Simulation summary

## YLuSi2O7 in C2/m
MACE-MPA-0 (machine-learned potential) results
B0: 142 GPa

## O4TiW in Cmmm, +0.5% uniaxial deformation along [001]
GGA-PBE results
V/N: 11.0 Å³/atom

## SnSiO4 in C2, -2% biaxial strain in the (001) plane
GGA-PBE results
electron effective mass: 0.65 m₀

## Hf3O8Zr in Pmm2
GGA-PBEsol results
electron effective mass: 0.94 m₀

## Cl6IrNi in C2
LDA results
average DOS within approximately ±0.2 eV of the Fermi level: 0.538 states/eV per atom
electron spin polarization in an energy window around EF: 94.62 %
maximum local spin moment: 0.777 Bohr magnetons

## LiSe6Ti3 in P-3m1
LDA results
V/N: 19.3 Å³/atom

## Al2B2N3Sb in Amm2, at 4 GPa
GGA-PBE results
average DOS within approximately ±0.2 eV of the Fermi level: 0.166 states/eV per atom

## PbCdS2 in P3m1, at 1 GPa
GGA-PBE results
electron effective mass: 0.41 m₀

## ScAl3O6 in P-3m1
r2SCAN+rVV10 results
calculated E_gap: 4.78 eV

## Ba2AlTaSe6 in P4/mmm
PET-OMat-S (machine-learned potential) results
remark: without LO-TO splitting
maximum zone-center phonon frequency (no LO-TO splitting): 211 1/cm

## Hf2S3Se3Ti in Cm, -1.5% (001) biaxial strain
r2SCAN+D3(BJ) results
lattice parameter along the a axis: 18.53 angstrom
unit-cell edge length b: 3.566 angstrom
length of lattice vector c: 6.034 angstrom
theoretical density: 6.149 g cm⁻³
mean nearest-neighbour distance: 2.511 angstrom
shortest Hf nearest-neighbour distance: 2.509 angstrom

## MgCu2 in I4/mmm, +1.5% uniaxial strain along [100]
GGA-PBE results
V/N: 14.4 Å³/atom
lab value: unstrained MgCu2 (Fd-3m): volume = 14.42 Å³/atom (diffraction)

## Co2GeSi in P4/mmm
r²SCAN results
total magnetic moment per atom: 0.36 μB/atom

## AlGaIn2P4 in P1, P1 ordering, 50% unlike pairs
PBE+D3(BJ) results
V/N: 22.9 Å³/atom

## Ga2STe in P4/mmm, under an applied pressure of 1 GPa
WC results
V/N: 21.4 Å³/atom

## AlB3N2P2 in P3m1
GGA-PBEsol results
remark: without LO-TO splitting
maximum zone-center phonon frequency (no LO-TO splitting): 962 1/cm